Calculated properties

SiO2 (space group P21/c), +1.5% biaxial strain in the (100) plane by HSE → calculated smallest direct gap 7.421 eV [observed: unstrained SiO2 (P42/mnm): optical gap 8.75 eV (single crystal, 290 K, optical absorption threshold)]
TiRhCo2 (space group I4/mmm), at 4.5 GPa by GGA-PBEsol (remark: without LO-TO splitting) → highest optical phonon frequency at Γ 270 cm-1
BaSrScNbO6 (space group No. 8) by MACE-MPA-0+D3(BJ) (machine-learned potential) → volume 13.8 Å³/atom
silver tin gallium fluoride AgSnGaF6 (space group No. 149), -2% biaxial strain in the (11-20) plane by HSE03 → calculated smallest direct gap 4.178 eV
rhombohedral barium titanate by MACE-MPA-0 (machine-learned potential) → volume 13.5 Å³/atom [observed: volume 12.84 Å³/atom (diffraction)]
NbAu (space group P4/mmm) by WC → electronic density of states near the Fermi level (within about 0.2 eV) 0.855 states/eV per atom, ⟨v_F⟩ 5.284 10⁵ m/s
Z-phase NbCrN, -2% uniaxial strain along [001] by GGA-PBEsol → lowest zone-centre optic mode frequency (negative when imaginary) 138.3 cm-1
LiSc2AuO2Te2 (space group No. 115) by GGA-PBEsol → lowest zone-centre optic mode frequency (negative when imaginary) 39.39 cm-1
lanthanum aluminum indium oxide LaAlIn2O6 (space group No. 148) by GGA-PBEsol → static relative permittivity 14.2
CsRbCaClI3 (space group No. 44) by MACE-MPA-0 (machine-learned potential) → volume 46.5 Å³/atom
AlTeAt (space group No. 2) by r²SCAN+D3(BJ) → volume 37.8 Å³/atom
Ta-Ag-Ga compound TaAg2Ga3 (space group No. 99), on the lattice of TaAg2Al3 by MACE-MPA-0 (machine-learned potential) (remark: without LO-TO splitting) → highest optical phonon frequency at Γ 174 cm-1
Li2PbSSe2 (space group No. 36) by GGA-PBEsol → formation energy per atom -0.66 eV atom⁻¹
TaMn4Os (space group F-43m) by GGA-PBEsol (remark: without LO-TO splitting) → highest optical phonon frequency at Γ 315 cm-1
sodium indium gallium chloride NaIn2GaCl4 (space group No. 10) by GW (G0W0 from r²SCAN) → calculated energy gap 2.63 eV
Ta-Ti-W compound Ta2TiW3 (space group No. 65) by GGA-PBEsol → lowest zone-centre optic mode frequency (negative when imaginary) 50.27 cm-1, λ 0.649, electronic mean free path at T = 300 K 6.075 nm
Ti3Bi (space group Pm-3n) by WC → lowest zone-centre optic mode frequency (negative when imaginary) 65.54 cm-1
La-Ir-Al compound LaIr2Al3 (space group No. 191) by GGA-PBEsol → electronic density of states near the Fermi level (within about 0.2 eV) 0.554 states/eV per atom, arithmetic mean of the Voigt and Reuss shear moduli 70.24 GPa, E_VRH 181.3 GPa, C11 222.4 GPa, C12 82.06 GPa, C13 101.8 GPa
Ba2LaRuO6 (space group P-1), at 4 GPa by r²SCAN+D3(BJ)-ATM (remark: not the ground state) → volume 15.2 Å³/atom [observed: Ba2LaRuO6 (P-1) at ambient pressure: volume 15.59 Å³/atom (diffraction)]
BeF2 (space group I-42d) by SevenNet-l3i5 (machine-learned potential) → frequency of the highest optical mode at Γ in the computed cell 776.4 cm-1
lanthanum zinc silicide La2ZnSi (space group No. 225) by MACE-MPA-0 (machine-learned potential) → lowest zone-centre optic mode frequency (negative when imaginary) 76.21 cm-1
Bi2Si2O7 (space group C2/m) by r²SCAN+D3(BJ)-ATM → volume 13.7 Å³/atom
BaAl2SiSe6 (space group No. 1) by r²SCAN → frequency of the highest optical mode at Γ in the computed cell 439.2 cm-1
Ba2TiTaO6 (space group P4/mmm) by r²SCAN → room-temperature resistivity 19.6 uOhm cm
Ta2Pd (space group I4/mmm) by BEEF-vdW → lowest zone-centre optic mode frequency (negative when imaginary) 89.50 cm-1
IrCoGeSi (space group No. 31), on the lattice of IrPdGeSi by optB86b-vdW → electronic density of states near the Fermi level (within about 0.2 eV) 0.771 states/eV per atom
scandium indium nitride Sc4In3N7 (space group No. 71) by GGA-PBEsol (remark: without LO-TO splitting) → highest optical phonon frequency at Γ 622 cm-1
La3SbBiAs (space group No. 15), at 1.5 GPa by GAM → volume 34.5 Å³/atom
calcium silver gold arsenide Ca4Ag3AuAs4 (space group No. 44) by SevenNet-l3i5 (machine-learned potential) → lowest zone-centre optic mode frequency (negative when imaginary) -51.83 cm-1
cesium sodium molybdenum chloride CsNaMoCl6 (space group No. 149), +1.2% biaxial strain in the (0001) plane by HSE → net magnetization 0.22 μB per atom
Sc-Ni-Al compound ScNi5Al4 (space group No. 123) by vdW-DF3-opt2 → volume 12.5 Å³/atom
platinum cobalt oxide PtCoO2 (space group No. 166), -1.2% biaxial strain in the (0001) plane by r²SCAN (remark: without LO-TO splitting) → highest optical phonon frequency at Γ 734 cm-1 [observed: unstrained PtCoO2 (delafossite, R-3m): highest zone-centre phonon 728 cm⁻¹ (A1g, highest of Raman-active modes only, Raman scattering)]